DFT results

formula & symmetry & method & atomic volume [Å³/atom] & measured \\
\hline
AgCN & R3m & r²SCAN & 18 & - \\
LiScMg2Sn2 & P-4m2 & r²SCAN & 26 & - \\
LaTh3C8 & C2 & r²SCAN+rVV10 & 16 & - \\
YRhB4 & Cmmm & r²SCAN & 10 & - \\
KYS2 & R-3m & PBE & 26 & volume = 25.54 Å³/atom (293 K, diffraction) \\
CaI2 & Pbca & r²SCAN & 43 & - \\
NaAl(SO4)2 & C2/m & r²SCAN & 12 & - \\
ScHf2Ru3Si3 & Amm2 & r²SCAN+rVV10 & 15 & - \\
Sc3Be2Si2As & R-3m & r²SCAN+rVV10 & 16 & - \\
ScO(HCO2) & Pmm2 & r²SCAN & 12 & - \\
Ag2BiSbS4 & Imma & r²SCAN+D4 & 22 & - \\
Mg3Pd4Pb & Im-3m & r²SCAN & 17 & - \\
GeICl & Pnma & r²SCAN & 32 & - \\
InNbOF4 & C2 & r²SCAN+rVV10 & 16 & - \\
Cu3ZrSe4 & P-43m & PBEsol & 22 & - \\
BiMgO(BO3) & Pnma & r²SCAN+rVV10 & 12 & - \\